DFT results

ZB InP, +2% uniaxial strain along [111], other dimensions held by GFN1-xTB (tight binding) -> energy relative to the unstrained cell 3.667 meV/atom, uniaxial stress, positive in tension 2.187 GPa
O<sub>2</sub>Si (P6<sub>3</sub>22, no. 182), +2.4% biaxial strain in the (0001) plane, other dimensions held by HSE06@PBE -> calculated smallest direct gap 7.177 eV [experiment: unstrained O2Si (P42/mnm): optical gap 8.75 eV (single crystal, 290 K, optical absorption threshold)]
ordered Mg<sub>0.5</sub>Cd<sub>0.5</sub>SnO<sub>3</sub> (Pmn2<sub>1</sub>, no. 31), +1.5% biaxial strain in the (001) plane, other dimensions held by GGA-PBEsol -> calculated band gap 1.33 eV
ordered PbS<sub>0.5</sub>Se<sub>0.5</sub> (P4mm, no. 99) by rev-vdW-DF2 -> volume 28.0 Å³ per atom